trigonal silver(I) iodide (AgI) (P3m1, #156) / r2SCAN (remark: without LO-TO splitting) / highest-frequency Γ mode without LO–TO splitting 122 1/cm [measured: AgI (P63mc): highest zone-centre phonon 112 cm⁻¹ (nanostructure, Raman scattering)]
trigonal Mg3Ga2N4 (P-3m1, #164) / r2SCAN (remark: without LO-TO splitting) / highest-frequency Γ mode without LO–TO splitting 770 1/cm
Cs3BiBr6 (P42/m) / r2SCAN (remark: without LO-TO splitting) / highest-frequency Γ mode without LO–TO splitting 155 1/cm
orthorhombic Cs3BiO4 (Pnma, #62) / r2SCAN+rVV10 (remark: without LO-TO splitting) / highest-frequency Γ mode without LO–TO splitting 643 1/cm